Computed values

We ran LDA (VWN) on NiCaO₂ (space group P4/mmm) (under an applied pressure of 12 GPa) and found that its density of states within about 0.2 eV of the Fermi energy is 0.662 states/eV per atom, its mean Fermi speed is 2.268 10⁵ m/s and its largest local spin magnetic moment μ_spin is 0.240 μB.

We ran rev-vdW-DF2 on PtLa (space group P6₃/mmc) and found that its density of states within about 0.2 eV of the Fermi energy is 0.546 states/eV per atom and its mean Fermi speed is 5.664 10⁵ m/s.

We ran DFT-PBEsol on Pt₄MgCa₂Ge₃ (space group P4̄m2) (-3% equibiaxial strain in (110)) and found that its density of states within about 0.2 eV of the Fermi energy is 0.456 states/eV per atom and its direction-averaged in-plane stress σ_ip (positive for tension) is -1.386 GPa.

When GaSn₃ (space group Pm3̄m) (using the Cu₃Ga cell parameters) is calculated with DFT (LDA), the density of states within about 0.2 eV of the Fermi energy is 0.383 states/eV per atom.

We ran LAK on Al₂NiRu (space group P4/mmm) and found that its density of states within about 0.2 eV of the Fermi energy is 0.191 states/eV per atom and its mean Fermi speed is 7.123 10⁵ m/s.

When Au2CuBi (space group Fm-3m) is calculated with DFT-PBEsol, the density of states within about 0.2 eV of the Fermi energy is 0.496 states/eV per atom and the mean Fermi speed is 8.243 10⁵ m/s.

When Ni₂La₃Ge₂ (space group Immm) is calculated with DFT-PBEsol, the density of states within about 0.2 eV of the Fermi energy is 0.918 states/eV per atom, the G_Hill is 20.44 GPa, the VRH-averaged elastic modulus E is 56.03 GPa, the Poisson's ratio ν_H in the Hill approximation is 0.371, the polycrystalline longitudinal elastic wave velocity v_l is 3.750 km s⁻¹ and the aggregate shear-wave velocity V_S is 1.699 km s⁻¹.

When Al₄RhCoIr (space group Amm2) (-1% equibiaxial strain in (001)) is calculated with DFT-r2SCAN, the density of states within about 0.2 eV of the Fermi energy is 0.368 states/eV per atom, the ΔE vs. the undeformed cell is 3.345 meV per atom and the direction-averaged in-plane stress σ_ip (positive for tension) is -3.905 GPa.

When V5Ir (space group Cmmm) (-1.5% biaxial strain in the (100) plane) is calculated with TM, the density of states within about 0.2 eV of the Fermi energy is 0.723 states/eV per atom.

When Bi₃Se₄ (space group R3̄m) (uniaxially strained by -1% along [0001]) is calculated with DFT (LDA), the density of states within about 0.2 eV of the Fermi energy is 0.385 states/eV per atom.

We ran DFT-HSE06 on TiS (space group P6̄m2) (under an applied pressure of 4 GPa) and found that its density of states within about 0.2 eV of the Fermi energy is 0.096 states/eV per atom.

We ran DFT-HSE06 on Hf5ZrC2P2 (space group Amm2) and found that its density of states within about 0.2 eV of the Fermi energy is 0.285 states/eV per atom.

We ran DFT-r2SCAN on Cd₃SbBr₃ (space group Pm3̄m) (-1.2% equibiaxial strain in (111)) and found that its density of states within about 0.2 eV of the Fermi energy is 0.119 states/eV per atom, its ΔE vs. the undeformed cell is 1.922 meV per atom and its direction-averaged in-plane stress σ_ip (positive for tension) is -0.794 GPa.

We ran DFT-r2SCAN on Ga₃AlPBi₃ (space group Pmm2) and found that its density of states within about 0.2 eV of the Fermi energy is 0.038 states/eV per atom, its G_Hill is 28.94 GPa, its VRH-averaged elastic modulus E is 72.99 GPa, its Poisson's ratio ν_H in the Hill approximation is 0.261, its polycrystalline longitudinal elastic wave velocity v_l is 3.721 km s⁻¹ and its aggregate shear-wave velocity V_S is 2.117 km s⁻¹.

When AuCu2Al (space group P4/mmm) is calculated with DFT-r2SCAN, the density of states within about 0.2 eV of the Fermi energy is 0.285 states/eV per atom and the mean Fermi speed is 11.42 10⁵ m/s.

We ran DFT-r2SCAN on RuSrN₃ (space group Cmcm) and found that its density of states within about 0.2 eV of the Fermi energy is 0.363 states/eV per atom.

We ran rev-vdW-DF2 on Y3AgCd2 (space group P-3m1) and found that its density of states within about 0.2 eV of the Fermi energy is 1.117 states/eV per atom.

When TiCo2Ga (space group Fm-3m) is calculated with DFT-r2SCAN, the density of states within about 0.2 eV of the Fermi energy is 0.336 states/eV per atom, the mean Fermi speed is 4.188 10⁵ m/s, the spin polarization ratio near the Fermi energy is 78.73 %, the G_Hill is 100.7 GPa, the VRH-averaged elastic modulus E is 256.5 GPa and the C11 is 283.2 GPa.

When AgCuCo₆ (space group Pmm2) is calculated with DFT-r2SCAN, the density of states within about 0.2 eV of the Fermi energy is 0.669 states/eV per atom, the spin polarization ratio near the Fermi energy is -57.86 % and the largest local spin magnetic moment μ_spin is 2.041 μB.

When CuPtRhTi (space group Pmmm) (under an applied pressure of 4.5 GPa) is calculated with DFT-PBEsol, the density of states within about 0.2 eV of the Fermi energy is 0.205 states/eV per atom and the mean Fermi speed is 4.134 10⁵ m/s.

When PtNi2CuRu4 (space group P4mm) is calculated with DFT-r2SCAN, the density of states within about 0.2 eV of the Fermi energy is 1.146 states/eV per atom, the G_Hill is 116.1 GPa, the VRH-averaged elastic modulus E is 304.8 GPa, the C11 is 408.8 GPa, the C12 is 208.7 GPa and the C13 is 226.3 GPa.

When Ni₃PdV₂ (space group P4/mmm) is calculated with DFT-r2SCAN, the density of states within about 0.2 eV of the Fermi energy is 1.040 states/eV per atom, the G_Hill is 71.21 GPa, the VRH-averaged elastic modulus E is 192.6 GPa, the C11 is 363.8 GPa, the C12 is 118.5 GPa and the C13 is 170.3 GPa.

When FeAl (space group Pnma) is calculated with v2-sregTM, the density of states within about 0.2 eV of the Fermi energy is 0.602 states/eV per atom, the spin polarization ratio near the Fermi energy is -37.15 % and the largest local spin magnetic moment μ_spin is 2.090 μB. In experiments on FeAl (Pm-3m), the ordered moment is 0 μB (for Fe).

When Ta₂PbBaO₆ (space group P4/mmm) (-2% equibiaxial strain in (001)) is calculated with WC, the density of states within about 0.2 eV of the Fermi energy is 0.321 states/eV per atom.

When FeCoIn (space group I4mm) is calculated with DFT-PBEsol, the density of states within about 0.2 eV of the Fermi energy is 0.751 states/eV per atom, the mean Fermi speed is 3.434 10⁵ m/s, the spin polarization ratio near the Fermi energy is -49.48 %, the G_Hill is 58.38 GPa, the VRH-averaged elastic modulus E is 154.3 GPa and the C11 is 188.2 GPa.

When Al₂Ni₃PdZr₂ (space group P3m1) is calculated with WC (remark: doubtful: the average over energy may be far from the value at the Fermi level itself, and can even change the other way), the density of states within about 0.2 eV of the Fermi energy is 0.669 states/eV per atom.

We ran AM05 on Hf₂Cr₂C₃ (space group R3m) (-1% equibiaxial strain in (101̄0)) (remark: doubtful: the average over energy may be far from the value at the Fermi level itself, and can even change the other way) and found that its density of states within about 0.2 eV of the Fermi energy is 0.291 states/eV per atom.

We ran WC on AuRuMn₂Sb₂ (space group P4̄m2) (uniaxially strained by +3% along [110]) and found that its density of states within about 0.2 eV of the Fermi energy is 0.507 states/eV per atom, its spin polarization ratio near the Fermi energy is 54.48 % and its largest local spin magnetic moment μ_spin is 3.607 μB.

When AlMn (space group Pm3̄m) is calculated with r2SCAN+SOC, the density of states within about 0.2 eV of the Fermi energy is 0.511 states/eV per atom, the largest local spin magnetic moment μ_spin is 3.277 μB and the maximum absolute m_orb over all atomic sites is 0.013 μB. Measurements on AlMn (τ, P4/mmm) find an ordered moment of 1.94 μB (for Mn).

When CuInSn2O6 (space group R3) is calculated with MVS, the density of states within about 0.2 eV of the Fermi energy is 0.720 states/eV per atom.

We ran DFT (LDA) on In₆CuSb₂ (space group P6̄2m) (remark: doubtful) and found that its density of states within about 0.2 eV of the Fermi energy is 0.484 states/eV per atom.

We ran WC on Au₂Rh₂Pb₄CN (space group I4/mmm) (remark: doubtful) and found that its density of states within about 0.2 eV of the Fermi energy is 0.432 states/eV per atom.